Calculations on NaLaOS (space group P4/nmm) with HSE yield a calculated E_g (direct) of 4.157 eV.
With HSE, we obtain for ScY3O6 (space group R3) a calculated E_g (direct) of 6.309 eV.
With PBEsol+D3(BJ), we obtain for MgZnO2 (space group C2/m) a calculated E_g (direct) of 1.960 eV. When MgZnO2 (alloy, P63mc) is measured, the band gap is 4.5 eV (film).
With WC, we obtain for Zn2CdMgSi2O8 (space group C2) (-1.5% biaxial strain in the (010) plane, other dimensions held) a calculated E_g (direct) of 2.839 eV.
Calculations on GeSi2N4 (space group Pm) (-1.6% biaxial strain in the (100) plane) with HSE06@PBE yield a calculated E_g (direct) of 5.073 eV.
Calculations on Mg2SnGeO6 (space group R3) (+4.5% shear strain between [1-100] and [0001]) with LAK yield a calculated E_g (direct) of 4.540 eV.
Calculations on ZrGeSi4N8 (space group Pm) (+1% uniaxial strain along [001]) with HSE06@PBE yield a calculated E_g (direct) of 3.950 eV.
With GGA-PBE, we obtain for PtCa4O6 (space group R-3c) a calculated E_g (direct) of 2.466 eV.
With HSE06@PBE, we obtain for Al3GaIn2P6 (space group Cm) (+2% uniaxial strain along [010], other dimensions held) a calculated E_g (direct) of 2.236 eV.
Calculations on ordered Ge0.75Si0.25O2 (space group C2/m) with PBE+D2 yield a calculated E_g (direct) of 2.440 eV.
With DFT-LDA, we obtain for Ga3AlO6 (space group Cm) a calculated E_g (direct) of 2.409 eV. When Al0.5Ga1.5O3 (alloy, monoclinic beta, C2/m) is measured, the band gap is 5.15 eV (film, XPS energy loss onset).
With HSE06@PBE, we obtain for Mg3ZnSi2O8 (space group R-3m) a calculated E_g (direct) of 5.474 eV.